Calculated properties

With DFT-LDA, we obtain for rhombohedral LuSnPBr in R3m (+0.75% uniaxial deformation along [0001]) an electronic density of states near the Fermi level (within about 0.2 eV) of 0.623 states/eV per atom and a ⟨v_F⟩ of 2.360 10⁵ m/s. Calculations on orthorhombic V4CN3 in Cmmm with DFT (PBEsol) yield a formation energy of -1.0 eV atom⁻¹. Calculations on rock-salt BP with r2SCAN meta-GGA yield a formation energy of 0.7 eV atom⁻¹. In experiments on BP (F-43m), the formation enthalpy is -115 kJ/mol (give or take 0.024, from β-rhombohedral boron and white phosphorus, at 298 K, by fluorine combustion calorimetry). With HSE06 hybrid DFT, we obtain for YSc4InN6 in Cm (+2% biaxial strain in the (100) plane, other dimensions held) a calculated minimum direct band gap of 1.684 eV. Calculations on orthorhombic NaLaPb2O6 in Amm2 with r2SCAN meta-GGA (remark: doubtful) yield an electronic density of states near the Fermi level (within about 0.2 eV) of 0.025 states/eV per atom. Calculations on tetragonal SrAl2ZrO6 in P4/mmm (external pressure of 9 GPa) with DFT (PBEsol) yield a length of lattice vector a of 3.632 Å, a c-axis length of 7.276 Å, a D_calc of 5.689 g/cc, an average nearest-neighbor distance ⟨d_NN⟩ of 1.955 Å, a shortest Al–neighbor distance in the first coordination shell of 1.805 Å and a longest Al–neighbour distance in the first coordination sphere of 1.833 Å. With DFT (PBEsol), we obtain for BaGeCO in R3m a formation energy of 0.3 eV atom⁻¹. Calculations on cubic CaSO4 in F-43m with HSE06@PBE yield a calculated bandgap energy of 6.7 eV.